Calculated properties

NiCu2 in C2/m, on the lattice of PtCu2 by DFT-r2SCAN (remark: doubtful: the average over energy may be far from the value at the Fermi level itself, and can even change the other way) -> electronic density of states near the Fermi level (within about 0.2 eV) 0.868 states/eV per atom
RuIrGeSi in P4mm, #99 by vdW-DF2 -> electronic density of states near the Fermi level (within about 0.2 eV) 0.483 states/eV per atom, ⟨v_F⟩ 4.919 10⁵ m/s
InGa2 in Fd-3m, on the lattice of MgGa2 by PBEsol+SOC -> electronic density of states near the Fermi level (within about 0.2 eV) 0.387 states/eV per atom
Hf₂ZrCN₂ in P3m1, #156, -1.5% uniaxial strain along [11-20] by DFT-HSE06 -> electronic density of states near the Fermi level (within about 0.2 eV) 0.224 states/eV per atom, strain energy E_s 3.940 meV/atom, uniaxial stress (tension positive) -7.243 GPa
CuNiGe₄ in R-3m, #166 by DFT-r2SCAN -> electronic density of states near the Fermi level (within about 0.2 eV) 0.325 states/eV per atom
CaGe in Cmcm, #63 by DFT-PBEsol -> electronic density of states near the Fermi level (within about 0.2 eV) 0.452 states/eV per atom, ⟨v_F⟩ 4.141 10⁵ m/s, G_H 36.66 GPa, VRH Young's modulus 88.66 GPa, Poisson's ratio (Voigt–Reuss–Hill average) 0.209, longitudinal acoustic velocity (polycrystalline average) 5.061 km/s
TiRhCu in I4mm, #107 by DFT-HSE06 -> electronic density of states near the Fermi level (within about 0.2 eV) 0.188 states/eV per atom, ⟨v_F⟩ 4.956 10⁵ m/s
ZnMg2 in I4/mcm by DFT (LDA) -> electronic density of states near the Fermi level (within about 0.2 eV) 0.361 states/eV per atom
InSnSb in P3m1, #156, -1.5% uniaxial strain along [0001] by DFT-r2SCAN -> electronic density of states near the Fermi level (within about 0.2 eV) 0.370 states/eV per atom
FeB-type titanium monosilicide in Pnma, #62 by vdW-DF2 -> electronic density of states near the Fermi level (within about 0.2 eV) 0.356 states/eV per atom
ScCu₄Ga in Cmmm, #65, on the lattice of YCu4Ga by vdW-DF2 -> electronic density of states near the Fermi level (within about 0.2 eV) 0.543 states/eV per atom
Ag₂Ru₅ in I4/mmm, #139 by rMS-RPBEl -> electronic density of states near the Fermi level (within about 0.2 eV) 0.998 states/eV per atom
SnWMoSe₆ in Cm, #8, on the lattice of SnWMoS6 by DFT (LDA) -> electronic density of states near the Fermi level (within about 0.2 eV) 0.223 states/eV per atom
fct iron platinum by r²SCAN+SOC -> electronic density of states near the Fermi level (within about 0.2 eV) 0.612 states/eV per atom, highest spin magnetic moment among all atomic sites 3.243 μB, largest orbital moment magnitude on any atom 0.059 μB; vs expt.: ordered moment = 2.8 μB (for Fe, by neutron diffraction, on a bulk sample)
Sb₄AlNAs₄ in I-4, #82, +1% uniaxial strain along [110], other dimensions held by DFT (LDA) -> electronic density of states near the Fermi level (within about 0.2 eV) 0.147 states/eV per atom
PtAg₃ in Pm-3m, #221, +1% biaxial strain in the (111) plane by DFT-r2SCAN -> electronic density of states near the Fermi level (within about 0.2 eV) 0.282 states/eV per atom, ⟨v_F⟩ 9.926 10⁵ m/s, strain energy E_s 2.149 meV/atom, average in-plane normal stress (+ tensile, − compressive) 2.022 GPa
PdCu₄Sb in F-43m, #216, at 4 GPa by DFT-PBEsol -> electronic density of states near the Fermi level (within about 0.2 eV) 0.385 states/eV per atom
MgCu₂Zn in Cmmm, #65, on the lattice of MgPd2Zn by WC -> electronic density of states near the Fermi level (within about 0.2 eV) 0.294 states/eV per atom, ⟨v_F⟩ 10.81 10⁵ m/s
Pt2Si in I4/mmm, -2.4% biaxial strain in the (100) plane by DFT-HSE06 -> electronic density of states near the Fermi level (within about 0.2 eV) 0.227 states/eV per atom, ⟨v_F⟩ 11.08 10⁵ m/s, strain energy E_s 17.66 meV/atom, average in-plane normal stress (+ tensile, − compressive) -7.514 GPa
HfSnSe in P4/nmm by r²SCAN+rVV10 (remark: doubtful) -> electronic density of states near the Fermi level (within about 0.2 eV) 0.233 states/eV per atom
HfIr₂Cu in I4/mmm, #139 by DFT-r2SCAN -> electronic density of states near the Fermi level (within about 0.2 eV) 0.714 states/eV per atom, ⟨v_F⟩ 4.086 10⁵ m/s, directionally averaged bare plasma frequency 5.122 eV, basal-plane Drude plasma energy ħω_p 5.409 eV, c-axis Drude plasma frequency 4.495 eV, product of resistivity and electron mean free path, averaged over directions 9.723 10⁻¹⁶ Ω m²
Na₃HgF₆ in R3, #146, at 8 GPa by DFT-r2SCAN (remark: doubtful: the average over energy may be far from the value at the Fermi level itself, and can even change the other way) -> electronic density of states near the Fermi level (within about 0.2 eV) 0.970 states/eV per atom
Pt₆AuAs in Fm-3m, #225 by WC -> electronic density of states near the Fermi level (within about 0.2 eV) 0.974 states/eV per atom
SrPdP in I4₁md, #109, -0.5% uniaxial strain along [100] by DFT (LDA) -> electronic density of states near the Fermi level (within about 0.2 eV) 0.411 states/eV per atom, strain energy E_s 0.162 meV/atom, uniaxial stress (tension positive) -0.494 GPa
Ca₂CdSnN in P4/mmm, #123 by DFT-HSE06 -> electronic density of states near the Fermi level (within about 0.2 eV) 0.446 states/eV per atom
AlCo₃Ge₂ in P6/mmm, #191 by DFT-PBEsol -> electronic density of states near the Fermi level (within about 0.2 eV) 0.756 states/eV per atom, spin polarisation in the vicinity of the Fermi level -14.52 %, G_H 95.15 GPa, VRH Young's modulus 241.4 GPa, elastic stiffness constant C11 299.0 GPa, elastic stiffness constant C12 114.2 GPa
Nb3PtN in Pmmm by r²SCAN+SOC -> electronic density of states near the Fermi level (within about 0.2 eV) 0.713 states/eV per atom
MgZnAg₂ in Fm-3m, #225 by OFR2 -> electronic density of states near the Fermi level (within about 0.2 eV) 0.256 states/eV per atom, ⟨v_F⟩ 13.44 10⁵ m/s
Ru₂Co₂Ni in P2/m, #10 by PBEsol+SOC -> electronic density of states near the Fermi level (within about 0.2 eV) 1.335 states/eV per atom, highest spin magnetic moment among all atomic sites 1.739 μB, largest orbital moment magnitude on any atom 0.085 μB
Zr₂AlO in P6₃/mmc, #194 by DFT-r2SCAN -> electronic density of states near the Fermi level (within about 0.2 eV) 0.568 states/eV per atom
MgSn₂ in R32, #155, on the lattice of MgIn2 by DFT-r2SCAN (remark: doubtful) -> electronic density of states near the Fermi level (within about 0.2 eV) 0.442 states/eV per atom, c-axis Drude plasma frequency 6.662 eV, out-of-plane (c-axis) ρλ product 11.02 10⁻¹⁶ Ω m²
BaTeSe₂ in P4mm, #99, -2% biaxial strain in the (001) plane by LAK (remark: doubtful: the k-points may have missed a band edge, or a crossing of bands) -> electronic density of states near the Fermi level (within about 0.2 eV) 0.006 states/eV per atom